Computed values

Compound, Space group, System, observed, Functional, Remark, Result
TaInS2, P-6m2, under uniaxial strain of +1.2% in the [0001] direction, -, LDA (VWN), -, density of states within about 0.2 eV of the Fermi level 0.368 states/eV per atom; mean Fermi velocity 5.031 10⁵ m/s
SrCa2PbTeSe3, Pm, -, -, GW (G0W0 from PBEsol), -, calculated band gap 2.84 eV
Cd2NH, R-3m, at the lattice parameters of Ca2NH, -, r2SCAN, -, calculated band gap 0.00 eV
Rb2TaMnF6, Fm-3m, -, -, r2SCAN, -, largest spin moment on one atom 4.347 μB
TaNb3S8, C2/m, -, -, rVV10, -, energy of formation -1.15 eV/atom
RuNO2F6, Cmmm, -, -, r2SCAN+D3(BJ), -, lattice constant a 6.835 Å; lattice constant c 5.501 Å; density 3.372 g/cm³; mean distance to the nearest neighbour 1.640 Å
Ca2NbN3, C2/c, -, -, PBEsol, -, hole mass (harmonic mean over directions) 0.557 m_e; shear modulus (Hill average) 52.10 GPa; Young's modulus (Hill average) 137.2 GPa; Poisson's ratio (Hill average) 0.316; longitudinal speed of sound in a polycrystal 7.005 km/s
Pt2Mo-type VNi2, Immm, "-2.4% biaxial strain in the (001) plane, other dimensions held", -, PET-OMAD-S (machine-learned potential), -, "energy relative to the unstrained cell 22.18 meV/atom; mean in-plane stress, positive in tension -14.10 GPa"
AgZnSn, F-43m, -, -, rev-vdW-DF2, -, volume 21.7 Å³/atom
CuPt-type InAlP2, -, 3 GPa, "Al0.5In0.5P (alloy, F-43m): smallest direct gap = 2.61 eV (film, 6e+17 carriers per cm³, p-type cladding layer in laser structure, photoreflectance)", PBEsol+D3(BJ), -, calculated band gap 1.15 eV
Sc4InGaN6, C2/m, -, -, PBEsol, -, bulk modulus 206 GPa
TiCoAl2, P4/mmm, -, -, HSEsol, -, density of states within about 0.2 eV of the Fermi level 0.471 states/eV per atom; mean Fermi velocity 4.569 10⁵ m/s
VPt2S5Se, P3m1, -, -, rVV10, -, net moment 0.12 μB/atom
downeyite (SeO2), -, under biaxial strain of -3% in the (001) plane, -, r2SCAN+D3(BJ), without LO-TO splitting, top optical phonon 946 cm-1
CuGa3P2S2, P-4m2, -, -, MACE-MPA-0 (machine-learned potential), -, bulk modulus 73 GPa
SrNiSO6, P312, -, -, HSE06, without LO-TO splitting, top optical phonon 806 cm-1
RbCeS2, R-3m, under uniaxial strain of -1.2% in the [1-100] direction, -, r2SCAN, without LO-TO splitting, top optical phonon 248 cm-1
Pb7Sn3, C2/m, -, -, AM05, -, density of states within about 0.2 eV of the Fermi level 0.495 states/eV per atom
TlIn4I5, Immm, -, -, PBEsol, doubtful, mean electron mass 0.24 m_e
hexagonal FeGe, -, under biaxial strain of +1.5% in the (10-10) plane, -, PBEsol+DMFT, -, largest lasting moment of a d shell in the paramagnet 1.422 μB; largest instantaneous moment of a d shell 2.116 μB; mass enhancement of the quasiparticles 3.107
Mn2RuAl3, P4/mmm, -, -, r2SCAN, doubtful, lowest optical phonon at the zone centre (negative if imaginary) 142.7 cm⁻¹
KNa2Au3P2, R-3m, -, -, PET-MAD-S 1.6 (machine-learned potential), -, energy of formation -0.52 eV/atom
CsScTe2, R-3m, -, -, vdW-DF, -, calculated band gap 1.06 eV
ZrAlGe, P-62m, -, -, rSCAN, -, density of states within about 0.2 eV of the Fermi level 0.609 states/eV per atom
RbLiTeI6, P312, -, -, PBEsol, -, calculated band gap 1.97 eV
VIrCo, P63/mmc, under biaxial strain of +1.5% in the (0001) plane, -, PBEsol, -, lowest optical phonon at the zone centre (negative if imaginary) 104.3 cm⁻¹
BaSr2Y, P4/mmm, -, -, PBEsol, doubtful, phonon-limited resistivity at 300 K 104.7 μΩ cm
NaAgF2, P21/m, -, -, PBEsol, doubtful, static permittivity 10.8
GaAl2P2As, P3m1, under uniaxial strain of -1% in the [11-20] direction, -, PET-OMAD-S (machine-learned potential), -, volume 21.0 Å³/atom
NiAs-type BaO, P63/mmc, -, BaO (Fm-3m): highest zone-centre phonon = 146 cm⁻¹ (infrared TO mode), PBEsol, without LO-TO splitting, top optical phonon 427 cm-1
In3YSb2Te6, Cm, -, -, optB88-vdW, -, hole mass (harmonic mean over directions) 0.439 m_e
Lu2BiAsO8, C2, -, -, SevenNet-0 (machine-learned potential), -, volume 12.4 Å³/atom